Computed values

| formula | symmetry | system | lab value | functional | remark | calculated electronic band gap [eV] |
|---|---|---|---|---|---|---|
| GaPdMn2N | P4/mmm | - | - | HSE | not the ground state | 0.00 |
| ordered Be3Cd0.5Hg0.5S4 | F-43m | - | - | TPSSh | - | 3.35 |
| Pd4AuCuSn4 | Pm | +3.6% uniaxial strain along [010] | - | MS-B86bl | - | 0.00 |
| LuVN2 | P63/mmc | - | - | r²SCAN | doubtful: the gap is so narrow that the bands may be crossed or inverted | 0.05 |
| Sb2SSe2 | P-3m1 | cell parameters taken from In2SSe2 | Sb2SSe2 (alloy, Pnma): band gap = 1.25 eV (nanostructure, optical absorption) | TM | - | 0.00 |
| C4F6 | R-3m | pressurized to 4.5 GPa | - | LDA | - | 5.76 |
| Cd3Zn2Te4Se | Cm | at 3 GPa | - | revM06 | - | 3.14 |
| C8H8Fe2N8O4S2 | P-1 | pressurized to 0.5 GPa | - | HSE06+D3(BJ) | doubtful: the cell isn't fully relaxed | 2.61 |
| PtLi8 | I4/mmm | biaxially strained by -2.4% in the (001) plane | - | GGA-PBEsol | - | 0.00 |
| NbMo2Se4Te2 | P-6m2 | ε_[11-20] = +0.8%, uniaxial | - | HSE06+D3(BJ) | - | 0.00 |
| Na3CaYS4 | P-43m | on the lattice of Na3CaYSe4 | - | r²SCAN | - | 3.17 |
| Na3VSSe3 | R3m | cell parameters taken from Ag3VSSe3 | - | HSE | - | 2.50 |
| Ge2H6Zn | P21/c | - | - | revM06 | - | 4.73 |
| ZnIn4P4O | R3m | - | - | HSE | - | 0.61 |
| Na4CuP2 | R-3m | - | - | HSE | - | 0.00 |
| La3Cu2Sn4 | C2/m | -2% biaxial strain in the (100) plane | - | r²SCAN | - | 0.00 |